Computed values

cotunnite-type CaH2 (Pnma) was studied in DFT (PBEsol), where its cell volume per atom equals 11.4 Å³/atom. Experimentally, CaH2 (Pnma) has a volume of 12.23 Å³/atom (293 K, diffraction). MgPbSn2Te4 (Cmmm) was studied in GAM, where its relative energy vs. P2/m ordering equals -13.72 meV atom⁻¹. Within LDA+U, TiO2 (P6_3/mmc) (remark: doubtful) is found to have a hole eff. mass (directional harmonic avg.) of 1.456 m0. Experimentally, TiO2 (anatase, I41/amd) has a hole mass of 0.8 m_e (298 K). Within HSE06 hybrid DFT, CaPt2AlGa (P4/nmm) (keeping the CaPt2AlSi lattice) is found to have an average DOS within approximately ±0.2 eV of the Fermi level of 0.342 states/eV per atom. Within DFT (PBEsol), Zr3Pt2NiGe3 (P3m1) (+1% biaxial strain parallel to (11-20)) is found to have a cell volume per atom of 18.5 Å³/atom. P2S7 (P-1) was studied in SG4 (remark: doubtful: it includes the strain energy of another functional's geometry), where its formation energy from the elements equals -0.11 eV per atom. Ni2CuSn4 (R-3m) was studied in AM05, where its average DOS within approximately ±0.2 eV of the Fermi level equals 0.355 states/eV per atom. Mo2Co3Al (Cmmm) (at 2 GPa) was studied in EAM (force field) (remark: doubtful: it relaxed to a cell whose proportions differ from the given one's by over 8%), where its cell volume per atom equals 13.4 Å³/atom. Within DFT (PBEsol), Mn2VS4 (C2/m) is found to have a net spin moment of 0.74 μB/atom. Within r2SCAN meta-GGA, YZr3N4 (P6_3/mmc) is found to have an average DOS within approximately ±0.4 eV of the Fermi level of 0.295 states/eV per atom, a polycrystalline shear modulus in the Voigt-Reuss-Hill approximation of 150.5 GPa, an aggregate Young's modulus Y (VRH) of 371.7 GPa, a c11 of 428.5 GPa, a c12 of 130.9 GPa and a c13 of 137.9 GPa. Within r2SCAN+D3(BJ), C10H8P3O6V (C2) is found to have a cell volume per atom of 11.6 Å³/atom. Po3AsP (P2/c) (+1.5% biaxial strain in the (100) plane) was studied in r2SCAN+D3(BJ), where its a equals 10.04 Å, its unit-cell edge length b equals 8.330 Å, its c-axis lattice parameter equals 7.190 Å, its theoretical density equals 8.099 g/cc, its mean distance to the closest neighbouring atom equals 2.787 Å and its shortest bond length from P to its first coordination sphere equals 2.704 Å. Rb2K2Ag2AsP (P1) (ordered P1 structure with 67% unlike-atom pairs) was studied in AM05, where its m_e* equals 0.42 m0. Within DFT (PBEsol), Sr2TaNO3 (Immm) (+3% biaxial strain in the (001) plane) is found to have a theoretical lowest direct bandgap of 0.643 eV. Within r2SCAN meta-GGA, ScC2 (C2/c) is found to have an average DOS within approximately ±0.2 eV of the Fermi level of 0.270 states/eV per atom, a polycrystalline shear modulus in the Voigt-Reuss-Hill approximation of 44.55 GPa, an aggregate Young's modulus Y (VRH) of 117.5 GPa, a Hill-averaged Poisson ratio of 0.319, a polycrystalline longitudinal sound velocity of 7.138 km s⁻¹ and a v_t (polycrystal) of 3.683 km s⁻¹. Within r2SCAN+SOC, Mg4La2PtAg (Amm2) is found to have a formation energy from the elements of -0.48 eV per atom.